formula; symmetry; system; lab value; method; remark; result
BiSbSe3; -; 2D slab; -; r²SCAN+SOC; doubtful; electron affinity 5.10 eV
MgSnO2; Imma; -1.2% uniaxial strain along [010]; -; LAK; doubtful; hole eff. mass (directional harmonic avg.) 0.641 m₀
LaLiH2F2; R3m, no. 160; under 8 GPa; -; PBEsol; -; volume 10.6 Å³ per atom
TiAl3-type NbGa3; -; under 15 GPa; -; MACE-MPA-0 (machine-learned potential); without LO-TO splitting; ω_max(Γ) 296 1/cm
Pb3Be3S2Se4; P4mm, no. 99; -; -; PET-OMat-S (machine-learned potential); without LO-TO splitting; ω_max(Γ) 705 1/cm
Al3NP2; P3m1; -1.5% biaxial strain in the (0001) plane; -; SevenNet-l3i5+D3(BJ) (machine-learned potential); -; volume 15.9 Å³ per atom
MgCdZn2Se4; Pm, no. 6; -; -; PBEsol; -; "D_calc 4.897 g/cm3; average nearest-neighbor distance 2.481 Å; lattice parameter a 6.700 Å; unit-cell parameter b 4.101 Å; cell parameter along the c axis 7.199 Å; β angle of the conventional unit cell 90.12 degrees"
WSe2; -; sheet, on the lattice of WS2; -; LDA; -; theoretical minimum direct band gap 2.076 eV
Hf4NbN5; I4/mmm, no. 139; -; -; PBEsol; -; "lattice parameter a 3.160 Å; cell parameter along the c axis 22.44 Å; D_calc 13.00 g/cm3; average nearest-neighbor distance 2.219 Å; shortest center-to-vertex distance in the N coordination polyhedron 2.180 Å; longest N–neighbour distance in the first coordination sphere 2.266 Å"
Li3Nb2Ir3B; R3m, no. 160; -; -; LDA; -; theoretical band gap E_g 0.00 eV
cubic spinel Ge3N4; -; -; -; PBEsol; -; theoretical band gap E_g 2.12 eV
AsAl2BN4; Pm; -; -; PBE; -; "lattice parameter a 5.188 Å; unit-cell parameter b 2.884 Å; cell parameter along the c axis 5.222 Å; D_calc 4.159 g/cm3; average nearest-neighbor distance 1.766 Å; β angle of the conventional unit cell 90.42 degrees"
CsCl-type ScAg; -; -; a = 3.412 Å (experimental lattice constant quoted from earlier work); PBEsol; -; "lattice parameter a 3.381 Å; D_calc 6.568 g/cm3; average nearest-neighbor distance 2.928 Å"
wurtzite GaP; P63mc, no. 186; -; GaP (F-43m): highest zone-centre phonon 366 cm⁻¹ (300 K, infrared reflectivity); PBE; without LO-TO splitting; ω_max(Γ) 355 1/cm
CdPb3O4; -; 2D slab; -; RPBE; -; average electron effective mass 0.58 m₀
IrPtO4; P-3m1; -1.6% biaxial strain in the (0001) plane; -; r²SCAN+rVV10; -; volume 11.3 Å³ per atom